[r2SCAN] CaRh₂InSi (#107), under 5 GPa: cell volume per atom = 18.2 Å³ per atom
[PET-OMAD-S (machine-learned potential)] CuAg3In (Cm): cell volume per atom = 16.4 Å³ per atom
[LAK] Hf₃RuIn₂ (#123): cell volume per atom = 21.0 Å³ per atom
[r2SCAN+D3(BJ)-ATM] RhCu₂Sn (#12): cell volume per atom = 14.1 Å³ per atom
[vdW-DF-C09] Mg₂ZnI₆ (#12): cell volume per atom = 32.7 Å³ per atom
[PET-OMat-S (machine-learned potential)] Ti4HfC4 (I4/m): cell volume per atom = 11.9 Å³ per atom
[PBEsol] Al2Ga2SnSb2Te (C2): cell volume per atom = 29.3 Å³ per atom
[HSE06] SrCu₂Te₂ (#69): cell volume per atom = 24.7 Å³ per atom
[PET-OMAD-S+D3(BJ) (machine-learned potential)] MgZnTe2 (P-4m2), -2.25% biaxial strain in the (001) plane: cell volume per atom = 28.9 Å³ per atom
[LDA] AgSbSn (#107): cell volume per atom = 22.7 Å³ per atom
[LAK] Ta (tantalum metal) (#229), uniaxial strain ε = +1% along [001]: cell volume per atom = 19.1 Å³ per atom; vs experiment: unstrained Ta (Im-3m): volume = 18.01 Å³/atom (diffraction)
[r2SCAN] ordered LiBr₀.₂I₀.₈ (#139): cell volume per atom = 26.1 Å³ per atom
[PBEsol] ordered SnSe₀.₅S₁.₅ (#166), (0001) biaxial strain, ε = +2.4%: cell volume per atom = 24.9 Å³ per atom
[PBEsol] HfNbN₂ (#194): cell volume per atom = 10.9 Å³ per atom
[r2SCAN] MgCu₂Sn (#123): cell volume per atom = 16.1 Å³ per atom
[PBEsol] Cd8S7O (P3m1): cell volume per atom = 23.6 Å³ per atom
[PBEsol+D3(BJ)] ordered In₀.₅Al₀.₅P (#156), (0001) biaxial strain, ε = +3%: cell volume per atom = 23.6 Å³ per atom
[r2SCAN0] Cd₂Sn₃O₈ (#12): cell volume per atom = 13.3 Å³ per atom
[HSE12] VFeF₆ (#148), (0001) biaxial strain, ε = -2%: cell volume per atom = 13.0 Å³ per atom
[PET-OMat-S (machine-learned potential)] PtSeTe (C2/m): cell volume per atom = 24.7 Å³ per atom
[r2SCAN] HgCd3ZnTe5 (R3m): cell volume per atom = 33.9 Å³ per atom
[LDA] Co₂PbGe₂ (#164): cell volume per atom = 15.3 Å³ per atom
[PBEsol] Ir₂Cu₂Ni (#12) (remark: doubtful: it relaxed to a cell whose proportions differ from the given one's by over 8%): cell volume per atom = 12.5 Å³ per atom
[TM] vanadium aluminum carbide MAX phase (#194), (112̄0) biaxial strain, ε = -1.5%: cell volume per atom = 11.5 Å³ per atom